Calculated properties

compound; space group; system; functional; remark; highest zone-center phonon frequency [cm-1]; experimental value
In3AlSb4; Pm; -; DFT (PBEsol); without LO-TO splitting; 295; -
ordered Hf₀.₅Zr₀.₅Li; #99; fixed HfZrAg₂ cell; DFT (PBEsol); without LO-TO splitting; 410; -
FeBaSeO₆; #149; fixed BaFeTeO₆ cell; r2SCAN meta-GGA; "doubtful: the run may have ended in a false, metastable or unconverged electronic or spin state; without LO-TO splitting"; 793; -
barium zirconate; #140; biaxially strained by +3% in the (001) plane, cell otherwise fixed; r2SCAN meta-GGA; without LO-TO splitting; 465; unstrained BaZrO3 (cubic perovskite, Pm-3m): highest zone-centre phonon 516 cm⁻¹ (single crystal, infrared reflectivity with Kramers-Kronig analysis)
AlIn₂AsSb₂; #156; -; DFT (PBEsol); without LO-TO splitting; 341; -
MoZrSe₃Te; #156; -; r2SCAN+rVV10; without LO-TO splitting; 327; -
Sn₂NaCsO₃; #5; -; DFT (PBEsol); without LO-TO splitting; 643; -
AlScB₂N₄; #6; -; DFT (PBEsol); without LO-TO splitting; 1062; -
HgKRbO₂; #107; -; r2SCAN meta-GGA; without LO-TO splitting; 621; -
CsNaMoCl6; P312; +1.2% biaxial strain in the (0001) plane; DFT (PBEsol); without LO-TO splitting; 326; -
Ga₂SrSi₂; #164; -; PET-OMat-S (machine-learned potential); without LO-TO splitting; 275; -
CuRh₅; #123; at 4 GPa; DFT (PBEsol); without LO-TO splitting; 266; -